- cubic Ir-Be-Ga compound Ir2BeGa (No. 225), cobalt interstitial (Co_i): DFT-r2SCAN change in total magnetization of the cell upon insertion of one Co atom 2.48 Bohr magnetons
- tetragonal Nd-Bi compound NdBi3 (No. 139): r2SCAN+rVV10 cell volume per atom 30.4 Å³/atom
- trigonal Sc2HfN3 (scandium hafnium nitride) (No. 164), (11-22) facet: learned potential, on a structure that it relaxed and DFT didn't CO adsorption energy E_ads by machine-learned force field (MLFF-optimised geometry, not re-optimised with DFT) -1.79 eV
- hexagonal Ti4GaN2 (titanium gallium nitride) (No. 194), (10-10) facet: DFT-r2SCAN specific surface energy 1.94 J/m2
- monoclinic Cu2HgIn2S5 (copper mercury indium sulfide) (No. 8): DFT-r2SCAN ρ_calc 5.39 g/cc, E_compound − E_competing phases 13 meV atom⁻¹, cohesive energy per atom 3.33 eV per atom
- tetragonal Hf2Zr2O (hafnium zirconium oxide) (No. 123): DFT (LDA) E_form -1.26 eV per atom
- orthorhombic BaY2S4 (barium yttrium sulfide) (No. 62): an optimally tuned hybrid (PBE-based) tuned SR EXX fraction 33.3 %, second central moment of the Wannier function used in the tuning procedure 2.50 Å²
- triclinic Ba2PbO3 (barium lead oxide) (No. 2): DFT-r2SCAN magnetization M 0.00 μB/atom
- monoclinic Ag2CdSiTe3Se (No. 8): HSE06+D3 cell volume per atom 28.5 Å³/atom
- AgInSnS4 (Imma): DFT-HSE06 calculated minimum direct band gap 1.58 eV
- Pd5B2 (C2/c), (11-1) surface: RPBE specific surface energy 1.21 J/m2
- monoclinic Mg4SiS6 (No. 9), (001) facet: DFT-r2SCAN specific surface energy 0.58 J/m2
- orthorhombic Cd2BeO3 (cadmium beryllium oxide) (No. 36): DFT-r2SCAN E_form -1.75 eV per atom
- Ti7NbN8 (Fm-3m): r2SCAN+rVV10 E_form -1.92 eV per atom
- Y2MgCo2 (Immm): DFT-r2SCAN largest atomic magnetic moment 1.29 Bohr magnetons, μ_0M_s 0.00 T, abs(P(EF)) 0.00 %, magnetic energy difference ΔE = E_other − EFM (lowest-energy other order) -61 meV per magnetic atom
- B2 YZn (No. 221): r2SCAN+rVV10 cell volume per atom 22.4 Å³/atom; vs experiment: volume 22.56 Å³/atom (diffraction)
- monoclinic KPrSiSe4 (No. 4): DFT-r2SCAN cell volume per atom 29.5 Å³/atom
- ZnV2O6 (Pbcn): the study of doping limits (r2SCAN, against HSE06's band edges) n-type pinning energy below the CBM 0.487 eV, p-type doping limit above the VBM 1.92 eV
- tetragonal La-Mg-Cu compound LaMg4Cu2 (No. 136), (701) facet: DFT-r2SCAN specific surface energy 1.00 J/m2
- orthorhombic BiAlTe (bismuth aluminum telluride) (No. 62), start: r²SCAN: G₀W₀@r2SCAN minimum direct gap from r²SCAN-based G₀W₀ 1.73 eV, r2SCAN-based G0W0 direct–fundamental gap difference 0.05 eV
- tetragonal Hf3GeO8 (No. 121), gap: HSE06: the Bethe-Salpeter equation (on r2SCAN's bands) S1 exciton binding energy (BSE) 0.781 eV, first bright exciton energy above S1 191 meV, energy of the first non-dark singlet exciton relative to the lowest singlet 0.000 meV, total oscillator strength of the lowest bright exciton 1.44 per nm³, lowest bright exciton oscillator strength for optimally polarised light 4.3 per nm³, E(S1) − E(T1) 49.8 meV
- triclinic K2MgWO2(PO4)2 (No. 1): DFT-r2SCAN cell volume per atom 14.1 Å³/atom; vs experiment: volume 14.05 Å³/atom (293 K, diffraction)
- tetragonal Ti-Mo-Al compound TiMoAl6 (No. 123), oxygen interstitial (O_i): DFT-r2SCAN interstitial oxygen binding energy 2.11 eV, relaxation volume of one O interstitial 6.1 Å3, change in total magnetization of the cell upon insertion of one O atom 0.00 Bohr magnetons
- rhombohedral InAsTe3 (No. 160): DFT-HSE06 calculated bandgap 0.99 eV